First-principles data

AlSb (aluminum antimonide) by DFT-HSE06 => calculated VBM–CBM gap 1.88 eV [experimental value: band gap 1.6 eV (sphalerite, 298 K)]
TiPtSi2 [Pmn2_1], Ge replacing Si (site 1 of 2), 25% Ge substitution by DFT-PBE => density of states N(E) averaged over approximately E_F ± 0.4 eV 0.440 states/eV per atom
ScCdInO4 [R3m] by DFT-PBE (remark: doubtful: it includes the strain energy of another functional's geometry) => formation enthalpy -2.08 eV atom⁻¹
ReSTe [R3m] by PBE+D3(BJ) => volume 19.8 Å3/atom [experimental value: ReSTe (F-43m): volume 21.11 Å³/atom (296 K, diffraction)]
ordered Sc0.25In0.25Al0.5N [P3m1], (11-20)-oriented surface, thickness t = 6.6 Å by DFT (LDA) => IP 5.15 eV
Sn3SeTe2 [P-3m1], (11-20)-oriented surface, thickness t = 8.7 Å by PBE+rVV10L => electron affinity χ 4.03 eV
Pb6S5Se [P-3m1], (10-10) surface, 3.6 Å film by HSE06@PBE => electron affinity χ 3.46 eV
InGa5N6 [P3m1], As replacing N (site 1 of 6), 1/18 substitution by SevenNet-0 (machine-learned potential) => ΔE_sub 3.60 eV
ordered Ge0.75Si0.25 [P6_3mc], P replacing Si, 1/8 substitution by DFT-PBEsol => calculated electronic gap between occupied and empty levels 0.000 eV
RuP, (100) film, about 8 Å thick, with Sb for the outermost P by DFT-PBEsol => average nearest-neighbour interatomic distance 2.378 Å, thickness between the outermost atoms 8.535 Å, minimum distance d_min from a substitution site to any atom in the rest of the slab 2.647 Å
Cd2HgSSe2 [Imm2] by Stillinger-Weber (force field) => volume 26.8 Å3/atom
Pt (platinum), (001)-oriented surface, thickness t = 7.8 Å by EAM (force field) => specific surface energy 1.65 J/m² [experimental value: Pt (Fm-3m): mean surface energy 2.28 J/m² (polycrystal)]
IrPdSi2 [Pmn2_1], (100)-oriented surface, thickness t = 8.7 Å by DFT-PBEsol => density of states N(E) averaged over approximately E_F ± 0.2 eV 0.413 states/eV per atom
A15 niobium-germanium [Pm-3n] by DFT (LDA) (remark: doubtful) => density of states N(E) averaged over approximately E_F ± 0.4 eV 1.060 states/eV per atom
Bi4Sb2Te9 [C2/m], sheet, 1 layer by DFT-HSE06 => IP 5.46 eV
Si2CGe [R3m] by DFT-PBEsol => density of states N(E) averaged over approximately E_F ± 0.4 eV 0.237 states/eV per atom
ordered GaP0.5As0.5 [P3m1], neutral As vacancy, 36-atom simulation cell by DFT-PBEsol => average outward breathing displacement of the defect's nearest neighbours -0.229 Å, largest atomic shift in the host crystal 0.436 Å
KNi2In9 [P6/mmm], neutral In vacancy (next to 8 In and 2 Ni), 24-site supercell, all Δμ = 0 relative to the elemental phases by DFT (LDA) => energy of formation 0.65 eV
Hg3SeTe2 [I-4m2], (100)-oriented surface, thickness t = 4.5 Å by DFT-PBE (remark: doubtful: it includes the strain energy of another functional's geometry) => specific surface energy 0.08 J/m²
ordered WSe1.5Te0.5 [P2_1/m], 2D sheet, 1-layer by optB86b-vdW => calculated min. direct gap 1.473 eV
CoNiSi4 [P4/mmm], Ge substituting for Si, 25% Ge by DFT-PBEsol => unit cell dimension a 3.833 Å, lattice constant c 5.388 Å, average nearest-neighbor distance at the 10-coordinate dopant site 2.571 Å, volume change per atom 4.319 %
TiS3 (titanium trisulfide) [P2_1/m], 2D sheet, 2-layer stack by rev-vdW-DF2 => IP 5.61 eV
WMoTe4 [Cm] by DFT (LDA) (remark: doubtful) => m_e* 0.53 m_0
WMo2Ni2 [C2/m] by PET-OMat-S (machine-learned potential) => volume 13.9 Å3/atom
ordered InTe0.25Se0.5S0.25 [P3m1], Br replacing Se (site 2 of 2), 1/8 substitution by PBE+D3(BJ) => calculated electronic gap between occupied and empty levels 0.000 eV
ordered YSc0.5In0.5N2 [I-4m2], Mg replacing In, 1/4 substitution by PET-MAD-S 1.6 (machine-learned potential) => ΔE_sub -1.37 eV
willemite-II silicon nitride, Bi replacing Si, 1/12 substitution by DFT-PBEsol => ΔE_sub 6.86 eV
orthorhombic BaSi2 [Pnma], neutral Si interstitial, 24-atom cell by DFT-PBE => calculated electronic gap between occupied and empty levels 0.000 eV
Cu3Ni [Pm-3m], (111)-oriented surface, thickness t = 6.1 Å by AM05 => calculated VBM–CBM gap 0.00 eV [experimental value: bulk Cu0.75Ni0.25 (alloy, Fm-3m): band gap 0 eV (metallic, no gap)]
ZrSnS4 [P3m1], As replacing S (site 4 of 4), 1/16 substitution by PBE+D3(BJ) (remark: doubtful: the moment doesn't fit the electron count, so bands are partly filled on this k-mesh) => total spin magnetic moment of the cell 0.778 μ_B, max. atomic spin moment m_s 0.194 μ_B
MnS (manganese monosulfide) [R-3m] by DFT (LDA) => calculated electronic gap between occupied and empty levels 0.054 eV
ordered Al0.5Ga0.5Sb [P-4m2] by PET-OMat-S (machine-learned potential) => volume 30.1 Å3/atom